Compound	Symmetry	Case	observed	Method	Remark	Result
TiSn2Pb3O9	Pm	+0.8% equibiaxial strain in (001)	-	AM05	doubtful	hole effective mass m_h* harmonically averaged over directions 0.832 m0
ZrSiC2	P63mc	-	-	GGA-PBE	-	hole effective mass m_h* harmonically averaged over directions 0.231 m0
rhombohedral lanthanum orthoferrite	-	at p = 2 GPa	LaFeO3 (orthorhombic perovskite, Pnma) at ambient pressure: ordered moment = 4.6 μB (for Fe)	GGA-PBE	-	hole effective mass m_h* harmonically averaged over directions 0.617 m0; largest on-site spin moment 3.893 μ_B
6H-silicon carbide	P6_3mc	-	hole mass = 1 m_e (6H)	GFN1-xTB (tight binding)	-	hole effective mass m_h* harmonically averaged over directions 0.919 m0